DFT results

CaHgO₈S₂ (space group P3̄m1); r2SCAN meta-GGA; electron effective mass: 0.84 m₀
Ta4AuC3 (space group P63/mmc); r2SCAN meta-GGA; absorption cross section per unit volume of a small sphere in water from 400 to 700 nm: 15 μm²/μm³; absorption cross section per unit volume of a small sphere in water from 700 to 1350 nm: 3.9 μm²/μm³
L21 Co₂NbSn; r2SCAN meta-GGA; R(450 nm): 59 %; R(550 nm): 59 %; R(633 nm): 56 %; R(650 nm): 54 %
YHS (space group P-6m2); r2SCAN meta-GGA; DOS effective mass md* of the conduction band: 0.33 m₀; effective density of states in the conduction band at 300 K: 4.8e+18 cm^-3; CB1–CB2 separation: 1.97 eV; hole eff. mass: 0.28 m₀; hole DOS effective mass: 0.35 m₀; effective density of states in the valence band at 300 K: 5.2e+18 cm^-3
HfInY (space group P4/nmm); r2SCAN meta-GGA; volume per atom: 26.3 Å³/atom
F₆ReTl₂ (space group P3̄m1); r2SCAN meta-GGA; ∂Eg/∂p: -8.3 meV/GPa; calculated change in band gap per unit volumetric strain: 0.28 eV; calculated direct band gap deformation potential ∂Eg,dir/∂ln V: 0.19 eV; log-log slope of magnetic moment versus volume: 0.00; B: 33.5 GPa
AlMoSi (space group Fdd2); r2SCAN meta-GGA; volume per atom: 14.2 Å³/atom
Br₄I₂PuRb₂ (space group C2/m); r2SCAN+rVV10 shifted to the HSE06 gap; b-axis refractive index at 589 nm: 2.01; refractive index (589 nm, 16° from c): 2.03; n(589 nm) at 17° from the a axis: 2.16
AlCu₈Zn₂ (space group Immm); r2SCAN meta-GGA; main component Vzz of the EFG tensor at Zn: -2.71 ×10²¹ V/m²; EFG asymmetry parameter η at the Zn site: 0.29; Zn NQCC (absolute value): 8.01 MHz; maximum zinc nuclear quadrupole resonance (NQR) frequency: 2.36 MHz; main component Vzz of the EFG tensor at Al: -0.69 ×10²¹ V/m²; EFG asymmetry parameter η at the Al site: 0.46
Ag₂Al₂Ga (space group P3̄m1); r2SCAN meta-GGA; n(Al 3p) per atom summed over filled states: 2.2; aluminum 3p band centre (filled states only, Fermi level at zero): -4.59 eV
AuLa₆Te₅ (space group C2/m); r2SCAN+rVV10; average net Bader charge per La atom: 1.53 e; average net Bader charge per Au atom: -2.10 e; average net Bader charge per Te atom: -1.42 e
LiEuTiO4 (space group Pbcm); r2SCAN meta-GGA; volume per atom: 11.7 Å³/atom [expt.: volume = 11.69 Å³/atom (diffraction)]
IrMoRuW (space group Pmmm); r2SCAN meta-GGA; bandgap calculated with spin–orbit coupling (SOC): 0.00 eV
C14H10ClNO2 (space group Cc); r2SCAN+rVV10 shifted to the HSE06 gap; n∞: 1.78; high-frequency dielectric constant: 3.15; refractive index at a wavelength of 589 nm: 1.82; birefringence in the long-wavelength limit: 0.252; Δn(589 nm): 0.285; V-number: 22
Ca₂K₃NbO₆ (space group C2/m); r2SCAN meta-GGA; energy spacing of the two uppermost valence bands: 0.00 eV
Ag₃F₆S (space group Cmc2₁); HSE06 hybrid DFT; calculated band gap Eg: 0.00 eV
Ga₄Pt₅Y₂ (space group Fmmm); r2SCAN meta-GGA; C11: 284 GPa; C12: 80.8 GPa; C13: 116 GPa; C22: 198 GPa; C23: 99.8 GPa; C33: 228 GPa
La5AgSi3 (space group P-62m); r2SCAN meta-GGA; volume per atom: 28.0 Å³/atom
C₂H₁₀BGa (space group P2₁2₁2₁); r2SCAN+rVV10; mean Bader atomic volume of gallium: 13.2 Å3; mean Bader atomic volume of boron: 3.7 Å3; mean Bader atomic volume of carbon: 13.6 Å3; mean Bader atomic volume of hydrogen: 7.9 Å3
Ir₄Ni (space group I4/m); r2SCAN meta-GGA; ħω_p (intraband, unscreened): 5.64 eV; plasmonic quality factor −ε1/ε2 at 633 nm: 0.59; opaque-surface solar absorptance α_sol: 23 %; visible light transmittance of a 10 nm film: 8 %; spectral width of the hyperbolic regime: 0.00 eV; mean ε2 over 800–2500 nm (interband only, no Drude term): 97
At₃PZn₃ (space group Pm); r2SCAN+rVV10; effective mass of electrons at an angle of 20° to the normal of the ab plane: 0.13 m₀; effective mass of electrons in the plane perpendicular to that direction: 0.14 m₀
AuLa₅Ni₂ (space group I4/mcm); r2SCAN meta-GGA; G: 6.9 GPa; modulus of elasticity: 19.9 GPa; negative ratio of transverse to axial strain: 0.43; density ρ: 7.78 g cm⁻³; B: 49.5 GPa; Ranganathan–Ostoja-Starzewski anisotropy index: 0.40
Ge₂In₃Sr₂ (space group C2/m); r2SCAN meta-GGA; interband contribution to ε2 at 3 eV: 10; interband contribution to ε2 at 5 eV: 4.3
Cl₆Eu₂Rb (space group P3̄1m); r2SCAN+rVV10; magnetization M: 1.44 μB per atom